First-principles data

| Crystal | Symmetry | Method | V/N [Å^3/atom] | experiment |
|---|---|---|---|---|
| Sr2Pb | Pnma, #62 | r2SCAN | 39.1 | volume 38.47 Å³/atom (diffraction) |
| GaSnO(BO3) | Pnma, #62 | r2SCAN+rVV10 | 11.9 | - |
| Na6HgC48 | P-3m1, #164 | r2SCAN | 12.9 | - |
| PaSb | Fm-3m, #225 | PBEsol | 28.2 | - |
| GaBF4 | I-42m, #121 | r2SCAN+rVV10 | 14.8 | - |
| YZr2N3 | I4/mmm | r2SCAN | 12.8 | - |
| KLu2Zn3Ge3 | P-6m2, #187 | r2SCAN | 21.7 | - |
| VMoPt | P4/mmm, #123 | r2SCAN | 15.0 | - |
| NiCuBe2 | Fm-3m | r2SCAN | 9.1 | - |
| eulytine (Bi4Si3O12) | - | r2SCAN | 14.4 | volume 14.28 Å³/atom (diffraction) |
| NbMoC2 | P63/mmc | r2SCAN | 10.7 | - |
| Sr2H2IBr | P4/nmm, #129 | r2SCAN+rVV10 | 23.5 | - |
| TiRu2Be | Fm-3m, #225 | PBE | 12.9 | - |
| Ca4Cd2In2Te | I4/mmm | PBE | 28.7 | - |
| Zn(OH)Cl | Pmn21, #31 | r2SCAN | 13.0 | - |
| LaCd2SbO6 | Cm, #8 | HSE06 | 13.5 | - |
| Tl5Sn3 | Cmcm, #63 | r2SCAN | 32.5 | - |
| SrB2C6 | P6/mmm, #191 | r2SCAN | 12.5 | - |
| BiCl3 | P63/mmc, #194 | r2SCAN+rVV10 | 32.2 | BiCl3 (Pna21): volume 27.58 Å³/atom (diffraction) |
| MgCdS2 | P3m1 | HSE06 | 24.1 | - |
| LiCdBO3 | P-6 | r2SCAN+rVV10 | 10.7 | volume 10.88 Å³/atom (diffraction) |
| Hg3SbF6 | P-31m | r2SCAN+rVV10 | 16.4 | - |
| Be10P2Se7 | I-4m2, #119 | r2SCAN+rVV10 | 16.0 | - |
| γ-MgAgSb | - | r2SCAN | 24.6 | MgAgSb (I-4c2): volume 22.27 Å³/atom (diffraction) |
| AgTiO(BO3) | P63, #173 | r2SCAN | 13.1 | - |
| Tl2Mo2O7 | P-1, #2 | r2SCAN+rVV10 | 16.2 | - |
| LiMoN2 | P63/mmc, #194 | r2SCAN | 9.5 | - |
| LiBeB4N5 | Cmcm, #63 | r2SCAN | 9.3 | - |
| MgCoGe | P4/nmm, #129 | r2SCAN+rVV10 | 15.0 | - |
| LiCdGaF6 | P312, #149 | r2SCAN | 11.8 | - |
| CaSiC | Cmcm, #63 | r2SCAN+rVV10 | 15.3 | - |
| CaSb2S3I2 | C2/m | r2SCAN+rVV10 | 31.6 | - |